Calculated properties

FeCu2 [P21/m] | SevenNet-l3i5 (machine-learned potential) (remark: not the ground state) | average volume per atom 11.8 Å^3/atom
Ag2Zn5Al [Pbam], +1% equibiaxial strain in (010) | r2SCAN | average volume per atom 15.3 Å^3/atom
MnCr3Pt12 [Im-3m] | PBEsol | average volume per atom 14.4 Å^3/atom
NbV2As [Cmcm] | PBEsol | average volume per atom 14.7 Å^3/atom
Ta7Pt6 [R-3m], -1% [11-20] uniaxial strain | PBEsol | average volume per atom 16.4 Å^3/atom
TaNb2MoW12 [Fmmm], external pressure of 4 GPa | HSE06 | average volume per atom 15.9 Å^3/atom
VCoSi [Pnma], +3% equibiaxial strain in (010) | PBEsol | average volume per atom 11.9 Å^3/atom [measured: unstrained VCoSi (Pnma): volume 12.23 Å³/atom (293 K, diffraction)]
CoNiGe2 [P21/m] | PET-OMat-S (machine-learned potential) | average volume per atom 13.1 Å^3/atom
C8H10 [Pbca], -1.5% biaxial strain in the (100) plane | PET-OMat-S+D3(BJ) (machine-learned potential) | average volume per atom 9.3 Å^3/atom [measured: unstrained C8H10 (Pbca): volume 9.77 Å³/atom (150 K, diffraction)]
FeCo2Pt5Ni2 [P2/m] | SevenNet-0 (machine-learned potential) | average volume per atom 13.4 Å^3/atom
R-Nb2O5 [C2/m], -1.5% biaxial strain in the (100) plane | PET-MAD-S 1.6 (machine-learned potential) | average volume per atom 13.8 Å^3/atom [measured: unstrained Nb2O5 (C2/m): volume 14.64 Å³/atom (diffraction)]
ZrTeHI [R3m] | rev-vdW-DF2 | average volume per atom 23.5 Å^3/atom
AgAu8In3 [R3m] | r2SCAN | average volume per atom 20.2 Å^3/atom
NaLaZr2O6 [Pmn21] | r2SCAN | average volume per atom 13.5 Å^3/atom
Ru2Ni3Al3Si2 [Amm2], +2% equibiaxial strain in (001) | HSE06 | average volume per atom 12.2 Å^3/atom
Ta8Nb2MnMo [I4/mmm] | SevenNet-0 (machine-learned potential) | average volume per atom 17.5 Å^3/atom